Simulation summary

| crystal | space group | system | functional | remark | result | experiment |
|---|---|---|---|---|---|---|
| Nb3NiS6 | #182 | - | r2SCAN | - | lattice constant a 5.801 Å; lattice constant c 11.97 Å | a = 5.758, c = 11.897 Å (powder X-ray diffraction) |
| DySI | #59 | two-dimensional (2D) nanosheet, 1 layer thick | HSE06+D3(BJ) | not the ground state | largest spin moment on one atom 4.929 μB | - |
| CsInVCl6 (11-20) surface | #149 | slab thickness = 13.0 Å | LDA | not the ground state | electron affinity 4.25 eV | - |
| Li2Ba2SbBi (11-20) surface | #187 | slab thickness = 4.9 Å | r²SCAN+D4 | doubtful: it includes the strain energy of another functional's geometry | surface energy 0.60 J/m² | - |
| CaInF6 | #225 | - | r²SCAN+D3(BJ) | - | formation energy -2.80 eV per atom | - |
| In3AlP2SbAs | #8 | - | r2SCAN | - | electron effective mass 0.08 electron masses | - |
| TiNbMo4 | Cmmm | (010) surface, 14.3 Å film | r2SCAN | - | surface energy 4.04 J/m² | - |
| Ti2RuAu (110) surface | #123 | slab thickness = 4.3 Å | PBEsol | - | work function 4.26 eV | - |
| In3AlSb4 (11-20) surface | #156 | slab thickness = 9.1 Å | r2SCAN | - | electron affinity 3.74 eV | - |
| AgCd2AlTe4 | #121 | Ge replacing Al, substitution level 1/4 | r2SCAN | - | lattice constant a 6.485 Å; lattice constant c 12.64 Å; mean distance from the doped site to its 4 nearest neighbours 2.747 Å; change in volume per atom 0.857 % | - |
| HfCoP | #62 | - | HISS | - | calculated gap between filled and empty levels 0.000 eV | - |
| LiHoSe2 | #166 | - | PBEsol | - | lattice constant a 4.011 Å; lattice constant c 18.96 Å; density 6.220 g/cm³; mean distance to the nearest neighbour 2.795 Å; shortest distance between two atoms 2.787 Å | - |
| MnP-type tungsten phosphide | #62 | Br replacing P, substitution level 1/16 | r2SCAN | - | density of states within about 0.4 eV of the Fermi level 0.495 states/eV per atom | - |
| FeNiRh4S8 | F-43m | - | HSE06 | doubtful | calculated band gap 0.63 eV | - |
| IrO2 | P42/mnm | (101) surface, 5.2 Å film | EV93 | - | work function 4.66 eV | - |
| SrMg2H6 (11-20) surface | #162 | slab thickness = 10.2 Å | HSE06 | doubtful: the cells may differ in a second way, such as a distortion that only some of them made, so their differences needn't come from the stated change | surface energy 0.47 J/m² | - |
| MgSnCoF6 (11-20) surface | #149 | slab thickness = 8.0 Å | r²SCAN+rVV10 | doubtful: it includes the strain energy of another functional's geometry | surface energy 0.54 J/m² | - |
| Pd7InSb2As2 | #12 | neutral Sb interstitial, vs. pure elements, 48 atoms/cell | r²SCAN+D3(BJ) | doubtful: it includes the strain energy of another functional's geometry | formation energy 0.41 eV | - |
| Ni2CuAl | #47 | - | optPBE-vdW | - | formation energy -0.36 eV per atom | Ni2CuAl (alloy, Pm-3m): formation enthalpy -155.6 kJ/mol, or -0.4032 eV/atom (high-temperature direct reaction calorimetry) |
| A15 trichromium silicide | - | Pt replacing Si, substitution level 1/8 | HSEsol | - | density of states within about 0.4 eV of the Fermi level 0.510 states/eV per atom | - |
| Pt3Sb2 (110) surface | #72 | slab thickness = 11.1 Å | r2SCAN | - | mean distance to the nearest neighbour 2.595 Å; distance between the film's outermost nuclei 10.13 Å; shortest distance between two atoms 2.541 Å | - |
| LiMnF4 (001) surface | #14 | slab thickness = 13.1 Å | HISS | - | ionization energy 9.81 eV | - |
| D03 Ta3W (110) surface | - | slab thickness = 9.2 Å | HSE12 | doubtful: it includes the strain energy of another functional's geometry | surface energy 2.91 J/m² | - |
| CuIn3 | P21/m | - | HSE06 | doubtful: it includes the strain energy of another functional's geometry | formation energy 0.00 eV per atom | - |
| Al3NP2 | Imm2 | O substituting for N, 1 in 9 | HSE06 | doubtful: it includes the strain energy of another functional's geometry | substitution energy -1.68 eV | - |
| SrCd6Zn2Ag2 | #38 | - | vdW-DF-C09 | - | volume 20.4 Å³ per atom | - |
| orthorhombic strontium stannate | #62 | S replacing O (5-fold site), substitution level 1/24 | HSE06 | - | calculated widest gap near the Fermi level 3.002 eV; calculated gap between filled and empty levels 3.002 eV | undoped SrSnO3 (Pnma): band gap 3.9 eV (powder, 295 K, UV-Vis-NIR reflectance) |
| HfZr3WC5 | #160 | neutral Zr vacancy (site 1 of 3), periodic cell with 30 atoms | r2SCAN | - | mean outward shift of the defect site's first shell of neighbours 0.126 Å; largest shift of a host atom 0.136 Å | - |
| ThNAt | #129 | - | r²SCAN+rVV10 | - | hole mass (harmonic mean over directions) 0.434 m_e | - |
| Cr2Ir3Rh9Pd2 | Fmm2 | - | PBEsol | - | volume 13.5 Å³ per atom | - |
| PdAu2Sn2 (001) surface | #15 | slab thickness = 9.8 Å | HSE06 | doubtful | density of states within about 0.2 eV of the Fermi level 0.389 states/eV per atom | - |
| LaY3O6 | R3 | neutral Li interstitial, 30-atom cell, from the pure elements | HSE06 | doubtful: it includes the strain energy of another functional's geometry | formation energy 1.77 eV | - |